| Compound | Space group | System | Functional | Atomic volume [Å³/atom] | observed |
|---|---|---|---|---|---|
| Pb3Si3Ge2 | Pmm2, No. 25 | - | optB88-vdW | 29.1 | - |
| TiPtS4 | P-3m1, No. 164 | - | HSE06+D3(BJ) | 18.0 | - |
| Cd2AlNO2 | Cmc2_1, No. 36 | - | DFT-PBEsol | 13.7 | - |
| β-TaNO | - | - | vdW-DF2 | 11.5 | volume 10.76 Å³/atom (diffraction) |
| NaLiSe | P4/nmm, No. 129 | - | DFT-PBEsol | 19.7 | - |
| Ti2AlN MAX phase | - | - | DFT-r2SCAN | 13.1 | - |
| W (tungsten) | - | +0.5% [111] uniaxial strain | optB86b-vdW | 15.8 | unstrained W (Im-3m): volume 15.85 Å³/atom (diffraction) |
| In2O3 | P63/mmc | at 6 GPa | mBEEF | 13.1 | In2O3 (R-3c) at ambient pressure: volume 12.61 Å³/atom (diffraction) |
| Ca3NP | P6_3/mmc, No. 194 | - | DFT-HSE06 | 21.4 | Ca3NP (Pm-3m): volume 21.16 Å³/atom (diffraction) |
| InAl4N2As3 | R3m, No. 160 | - | DFT-r2SCAN | 18.5 | - |
| Zr2N2Te | P63/mmc | +2% biaxial strain in the (0001) plane | DFT-HSE06 | 16.9 | - |
| HfTa2N | P4/nmm, No. 129 | - | r²SCAN+D3(BJ) | 14.9 | - |